Calculated properties

DFT (LDA) gives rhombohedral GaAgOTe [#160] (at a pressure of 4 GPa) an average volume per atom of 17 A^3/atom.
DFT (PBEsol) gives trigonal MoTaHfC₃ [#164] (P3̄m1 configuration, 0% heteroatomic pairs) an average volume per atom of 11 A^3/atom.
MACE-MPA-0 (machine-learned potential) predicts that Zn2SSe [P3m1] (+0.5% uniaxial strain along [0001]) has an average volume per atom of 22 A^3/atom.
DFT (PBE) gives rhombohedral ordered Ga₁.₅Al₀.₅O₃ [#146] an average volume per atom of 10 A^3/atom.
PET-OMAD-S (machine-learned potential) predicts that orthorhombic TiSrSi₂ [#26] (at a pressure of 2 GPa) has an average volume per atom of 21 A^3/atom.
As measured, TiSrO3 (Pm-3m) at ambient pressure has a volume of 11.91 Å³/atom (diffraction). DFT (PBEsol) gives orthorhombic TiSrO₃ [#38] (at a pressure of 1.5 GPa) an average volume per atom of 12 A^3/atom.
MACE-MPA-0 (machine-learned potential) predicts that monoclinic Zn₂CdSeTe₂ [#8] has an average volume per atom of 30 A^3/atom.
DFT (PBE) gives tetragonal Sc₂BaSi₂ [#99] an average volume per atom of 34 A^3/atom.